Simulation summary

orthorhombic perovskite sodium antimonate, (100)-oriented surface, d$_{slab}$ = 8.2 Å / DFT-r2SCAN / calculated direct band gap 1.552 eV [observed: bulk NaSbO3 (ilmenite, R-3): band gap = 3.6 eV]
zinc-blende GaAs in F-43m / PW91 / calculated direct band gap 0.438 eV [observed: band gap = 1.4 eV (cubic, 298 K)]
α-tin selenide in Pnma, sheet, 2-layer slab / DFT (LDA) / calculated direct band gap 0.998 eV [observed: bulk SnSe (orthorhombic (GeS-type, Pnma)): smallest direct gap = 1.07 eV (single crystal, 20 K, photoreflectance)]
beta-silicon carbide, (110)-oriented surface, 18.6 Å slab, dangling bonds saturated with H / DFT (LDA) / calculated direct band gap 1.574 eV [observed: bulk SiC (cubic, F-43m): smallest direct gap = 6.0 eV (300 K)]
AlBrN$_2$Sn in I$\bar{4}$m2 / HSE03 / calculated direct band gap 1.355 eV
anhydrite (calcium sulfate) in Cmcm, (100)-oriented surface, d$_{slab}$ = 7.0 Å / PBE0@PBE / calculated direct band gap 8.313 eV
HfZrS4 in P21/m / DFT-HSE06 / calculated direct band gap 1.745 eV
C in Fd-3m, (111) surface, 10.3 Å film, hydrogen-capped / DFT-PBEsol / calculated direct band gap 2.812 eV [observed: bulk C (diamond, Fd-3m): smallest direct gap = 7.4 eV (single crystal, 300 K, type IIa, optical)]
Bi2Te3 in R-3m / HSE03 / calculated direct band gap 0.451 eV [observed: smallest direct gap = 0.18 eV]
AlAsGa$_2$P$_2$ in P3m1, (11$\bar{2}$0)-oriented surface, d$_{slab}$ = 9.8 Å / PBE0@PBE / calculated direct band gap 2.477 eV
Al$_4$AsP$_3$ in R3m, (11$\bar{2}$0)-oriented surface, d$_{slab}$ = 5.9 Å / DFT-HSE06 / calculated direct band gap 1.039 eV
MoS$_4$W in C2/m, sheet, 1 monolayer / HSE06@PBE / calculated direct band gap 2.352 eV [observed: bulk Mo0.5W0.5S2 (alloy, 2H, P63/mmc): smallest direct gap = 1.94 eV (80 K, reflectance spectroscopy)]
PbSO3 in P21/m, (010) surface, 8.0 Å film / HSE06@PBE / calculated direct band gap 3.756 eV
GaInSSe in R3m, sheet, 3-layer slab / PBE+D3 / calculated direct band gap 1.004 eV
WS2 in P63/mmc, sheet, 3 layers / DFT (LDA) / calculated direct band gap 1.837 eV [observed: bulk WS2 (P63/mmc): smallest direct gap = 1.98 eV (300 K, A exciton transition energy, exciton binding not added)]
AlGaN$_3$Sc in I4mm, (110)-oriented surface, d$_{slab}$ = 8.6 Å / HSE03 / calculated direct band gap 2.470 eV
rutile hafnium oxide, (100)-oriented surface, d$_{slab}$ = 9.7 Å / HSE06@PBE / calculated direct band gap 5.992 eV [observed: bulk HfO2 (phase not stated): smallest direct gap = 5.9 eV]
CdHgS2 in P3m1 / HSE06@PBE / calculated direct band gap 1.143 eV
zirconia (ZrO$_2$), (100) film, ~9 Å thick / GLLB-SC / calculated direct band gap 5.839 eV
MgSSeZn in P3m1, (11$\bar{2}$0)-oriented surface, d$_{slab}$ = 10.1 Å / RPBE+D3 / calculated direct band gap 2.568 eV
2H-aluminum phosphide, (10$\bar{1}$0)-oriented surface, d$_{slab}$ = 6.7 Å / AM05 / calculated direct band gap 2.032 eV [observed: bulk AlP (zincblende, F-43m): smallest direct gap = 3.58 eV (300 K)]
TaNSe in P21/c, (010) surface, 5.7 Å film / DFT-PBEsol / calculated direct band gap 0.489 eV
Ga3P2As in P3m1, (11-20) surface, 7.8 Å film / HSE06@PBE / calculated direct band gap 2.230 eV
Pb2SSe in R-3m, (11-20) surface, 4.2 Å film / DFT-HSE06 / calculated direct band gap 2.478 eV [observed: bulk PbS0.5Se0.5 (alloy, Fm-3m): band gap = 0.33 eV (300 K)]